Simulation summary

At the HSE06+BSE level, hexagonal ZnTiO3 (+2.25% uniaxial strain along [0001], other dimensions held) shows a binding energy of the lowest direct exciton of 0.415 eV, an energy of the lowest bright exciton of 4.371 eV and a refractive index at 589 nm with excitons of 2.397.
According to PBEsol+DMFT, Mn2IrB2 (Cmmm) has a largest lasting moment of a d shell in the paramagnet of 2.243 μB and a largest instantaneous moment of a d shell of 2.792 μB.
According to PBEsol, YRu2In2C (P4/mmm) has a resistivity times mean free path, ρλ (in the basal plane) of 17.56 10⁻¹⁶ Ω m², a resistivity times mean free path, ρλ (along c) of 11.33 10⁻¹⁶ Ω m², a Poisson's ratio (Hill average) of 0.270, a longitudinal speed of sound in a polycrystal of 5.507 km/s, a transverse speed of sound in a polycrystal of 3.091 km/s and an elastic Debye temperature of 396.5 K.
According to PBEsol, LuTi2Al3Ga (Fmm2) has a longitudinal speed of sound in a polycrystal of 5.827 km/s, a transverse speed of sound in a polycrystal of 3.453 km/s and an elastic Debye temperature of 439.9 K.
According to HSE06, ZrNb3CN3 (Amm2) has a calculated band gap of 0.00 eV.
According to HSE06, Cu3InSb (P-6m2) has a volume of 17.9 Å³ per atom.
According to WC, Ru4Al3Ge (P4/mmm) has a density of states within about 0.2 eV of the Fermi level of 0.704 states/eV per atom.
At the LAK level, LaZrNi2Ge2 (P-3m1) shows a formation energy of -0.74 eV per atom.
According to optB88-vdW, Pb2CdSnTe4 (P4mm) (-2.4% biaxial strain in the (110) plane) has a volume of 32.8 Å³ per atom.
At the PBEsol level, CsCdCl3 (P6_3/mmc) shows a volume of 29.6 Å³ per atom. Measurements on CsCdCl3 (Pm-3m) find a volume of 28.12 Å³/atom (diffraction).
At the PBEsol level, WTiPd4 (P4/mmm) (remark: without LO-TO splitting) shows a highest zone-center phonon frequency of 271 cm⁻¹.
At the HSE06 level, Ta2VSi2Ge (Cmmm) (remark: doubtful: it includes the strain energy of another functional's geometry) shows a formation energy of -0.23 eV per atom.